crystal  symmetry  experiment  functional  result
B2 GaNi  Pm-3m  a = 2.886 Å (diffraction)  PBE+D3  lattice parameter a 2.882 Å
barium diazide (Ba(N3)2)  P2_1/m  -  HSEsol  theoretical Eg 5.09 eV